Simulation summary

Within HSE06, rhombohedral Sb2AsTe in R-3m is found to have a formation energy of 0.08 eV per atom.
Within rev-vdW-DF2, PoAsBr in P3m1 (remark: without LO-TO splitting) is found to have an ω_max(Γ) of 202 cm-1.
monoclinic CdMgTe2 in Cm was studied in MS2, where its computed VBM–CBM gap equals 1.79 eV.
Within r2SCAN, monoclinic Ni4Co3Hf2 in C2/m is found to have a total magnetic moment per atom of 0.49 Bohr magnetons per atom.
YZn2Al in P63/mmc was studied in PBEsol, where its DOS near E_F (about ±0.2 eV) equals 0.223 states/eV per atom, its polycrystalline shear modulus in the Voigt-Reuss-Hill approximation equals 46.87 GPa, its Young's modulus (Voigt–Reuss–Hill average) equals 117.6 GPa, its second-order elastic constant C11 equals 149.3 GPa, its second-order elastic constant C12 equals 64.05 GPa and its second-order elastic constant C13 equals 52.04 GPa.
Within r2SCAN, cubic diindium trioxide is found to have a cell volume per atom of 13.2 Å3/atom. Measurements on it find a volume of 12.94 Å³/atom (diffraction).
Within rev-vdW-DF2, hexagonal In3Pd2 in P63/mmc is found to have a cell volume per atom of 22.1 Å3/atom.
tetragonal GaNiPd6 in P4/mmm was studied in r2SCAN, where its formation energy equals -0.20 eV per atom.